Within PBE0, orthorhombic KScBr4 in Cmmm, no. 65 (+1.5% shear deformation between [001] and [100]) is found to have a calculated smallest direct gap of 4.524 eV.

When HgSe (F-43m) is measured, the band gap is 0.0 eV (zero-gap material). Within rev-vdW-DF2, cinnabar-type HgSe in P3221 is found to have a calculated smallest direct gap of 0.605 eV.

HgVF6 in P42/mcm was studied in PBE+U, where its ΔHf equals -2.5 eV per atom.

Within DFT (LDA), tetragonal CdIn2SiO6 in P4/mmm, no. 123 is found to have a ΔHf of -1.2 eV per atom.

CuAu-ordered GaAlAs2 in P-4m2 was studied in optB88-vdW, where its orientationally averaged effective hole mass (harmonic average) equals 0.124 m0, its shear modulus (VRH average) equals 40.38 GPa, its VRH-averaged elastic modulus E equals 99.95 GPa, its ν (Hill average) equals 0.237 and its hardness (Vickers, empirical estimate) equals 6.098 GPa.

monoclinic RuV2NbO8 in Cm, no. 8 (+1.5% axial strain in the [001] direction) was studied in DFT-PBE, where its net spin moment equals 0.1 μ_B/atom.

Within DFT (LDA), monoclinic GaSb3SeTe5 in Pm, no. 6 is found to have a ΔHf of -0.2 eV per atom.

tetragonal HfZrNbN3 in I4mm, no. 107 (biaxially strained by +1.6% in the (001) plane) was studied in DFT-PBE, where its mean atomic volume equals 12 A^3/atom.

Si3C in P3m1 (+1.6% biaxial strain in the (0001) plane) was studied in DFT (LDA), where its average DOS within approximately ±0.4 eV of the Fermi level equals 0.155 states/eV per atom.

tetragonal CaFe2P2 in I4/mmm, no. 139 was studied in DFT-PBE, where its average DOS within approximately ±0.2 eV of the Fermi level equals 0.426 states/eV per atom.

Within DFT-PBE, rutile niobium(IV) oxide is found to have a N(EF) of 0.555 states/eV per atom.

rhombohedral CoNiSi2Bi2 in R3m, no. 160 was studied in DFT-r2SCAN, where its calculated energy band gap equals 0.0 eV.

monoclinic ordered ThNBr0.5Cl0.5 in P2_1/m, no. 11 (under biaxial strain of +3% in the (001) plane, other dimensions fixed) was studied in PBE0, where its calculated energy band gap equals 4.7 eV.

Experiment gives unstrained Ba2ScTaO6 (Fm-3m) a band gap of 4.66 eV (powder, diffuse reflectance). orthorhombic Ba2ScTaO6 in Pmm2, no. 25 (-1.5% axial strain in the [100] direction) was studied in B3LYP, where its calculated energy band gap equals 3.1 eV.

A sheet of ordered WS1.5Se0.5 was studied in DFT-PBEsol (remark: doubtful), where its CBM depth below vacuum equals 3.5 eV.

A sheet of diantimony trisulfide (uniaxial ΔL/L0 = +2% along the in-plane direction orthogonal to a shortest lattice vector) was studied in DFT-r2SCAN, where its calculated smallest direct gap equals 1.618 eV.

Within DFT-PBE, orthorhombic RuCoPtSi6 in Imm2, no. 44 is found to have an average DOS within approximately ±0.2 eV of the Fermi level of 0.371 states/eV per atom.

Within DFT-PBEsol, Sn3GeO8 in P2 (+1% uniaxial strain along [010]) is found to have a mean atomic volume of 11 A^3/atom.

trigonal GaSc2N3 in P-3m1, no. 164 was studied in PW91 (remark: doubtful: it includes the strain energy of another functional's geometry), where its ΔHf equals -1.3 eV per atom.

Within DFT (LDA), cubic CuAl in Pm-3m, no. 221 is found to have an average DOS within approximately ±0.2 eV of the Fermi level of 0.300 states/eV per atom and an average vF of 9.152 10⁵ m/s.

Within DFT-PBEsol, cubic TaGe in Fm-3m, no. 225 is found to have a ν (Hill average) of 0.326, a polycrystalline longitudinal elastic wave velocity vl of 4.604 km/s, a polycrystalline transverse sound velocity of 2.342 km/s and a Debye temperature from elastic wave velocities of 300.2 K.

Within LAK, Sr2HfPbO6 in Fm-3m (on the lattice of Sr2TiPbO6) is found to have a calculated smallest direct gap of 3.855 eV.

Within DFT-r2SCAN, CaYAl8 in Cmmm is found to have an average DOS within approximately ±0.2 eV of the Fermi level of 0.531 states/eV per atom.

Experiment gives unstrained LaNbO4 (monoclinic fergusonite, C2/c) a band gap of 4.35 eV (powder, UV-vis diffuse reflectance). Within DFT-PBEsol, tetragonal lanthanum orthoniobate in P-4m2, no. 115 (lattice parameters set to LuNbO4 values) (remark: doubtful) is found to have a calculated smallest direct gap of 1.013 eV.